First-principles data

InGa2AlO6 [R3], +1% uniaxial strain along [1-100] by SevenNet-0 (machine-learned potential) => V/N 10.5 A^3/atom
Pb6Sn2Se7Te [Pm] by DFT-PBEsol => V/N 28.5 A^3/atom
AuBiTe2 [P3m1] by DFT (LDA) => V/N 35.3 A^3/atom
fcc Ca [Fm-3m], at 4 GPa by MEAM (force field) => V/N 37.3 A^3/atom [observed: Ca (Fm-3m) at ambient pressure: volume = 43.34 Å³/atom (diffraction)]
InGa2Al2As5 [Cm], -2% uniaxial strain along [010] by DFT-PBEsol => V/N 24.1 A^3/atom
WMoSi4 [P2], +1.5% biaxial strain in the (100) plane by LAK => V/N 13.8 A^3/atom
SiMo4Ge7 [Pm] by DFT-r2SCAN => V/N 15.5 A^3/atom
rock-salt RbBr [Fm-3m], at 3 GPa by revTPSS => V/N 36.3 A^3/atom [observed: RbBr (Fm-3m) at ambient pressure: volume = 40.65 Å³/atom (diffraction)]
half-Heusler HfNiSn [F-43m], -1.5% uniaxial strain along [111] by optB88-vdW => V/N 19.1 A^3/atom [observed: unstrained HfNiSn (F-43m): volume = 18.77 Å³/atom (diffraction)]
Sn3Si [P3m1] by DFT-PBE => V/N 32.5 A^3/atom
PtAl2 [I4/mmm] by DFT-PBE => V/N 15.3 A^3/atom [observed: PtAl2 (Fm-3m): volume = 17.20 Å³/atom (diffraction)]
Sb2TiFeO6 [Pmm2] by PET-OMat-S (machine-learned potential) (remark: not the ground state) => V/N 14.1 A^3/atom
Zr2Ti2NbN5 [C2/m], -1% biaxial strain in the (001) plane by rev-vdW-DF2 => V/N 10.7 A^3/atom
WNb2 [P-3m1] by DFT-r2SCAN => V/N 17.1 A^3/atom
MnSbS3 [R-3], -1.6% biaxial strain in the (0001) plane by rVV10 => V/N 20.8 A^3/atom
NiAs-type CoAs by PET-OMat-S (machine-learned potential) => V/N 13.9 A^3/atom [observed: CoAs (Cmcm): volume = 13.43 Å³/atom (diffraction)]
chalcopyrite CuGaS2 [I-42d] by PBEsol+D3(BJ) => V/N 18.0 A^3/atom [observed: volume = 18.75 Å³/atom (diffraction)]
LiIrGa2 [Fm-3m], -1.5% biaxial strain in the (001) plane by SevenNet-0 (machine-learned potential) => V/N 14.2 A^3/atom [observed: unstrained LiIrGa2 (Fm-3m): volume = 13.53 Å³/atom (diffraction)]
W2Mo2S5Te3 [Cm] by PET-OMat-S+D3(BJ) (machine-learned potential) => V/N 20.9 A^3/atom
rock-salt TiN by DFT (LDA) => V/N 9.1 A^3/atom [observed: volume = 9.51 Å³/atom (diffraction)]
TaNb5N6 [Pmm2], -1% biaxial strain in the (100) plane by PET-OMat-S (machine-learned potential) => V/N 10.9 A^3/atom
W6Cr7 [R-3m], +0.75% biaxial strain in the (0001) plane by DFT-PBE => V/N 13.9 A^3/atom
In2PAs [P3m1], -1% uniaxial strain along [0001] by DFT-PBEsol => V/N 26.6 A^3/atom
RhAl3 [Pm-3m] by SCAN => V/N 14.2 A^3/atom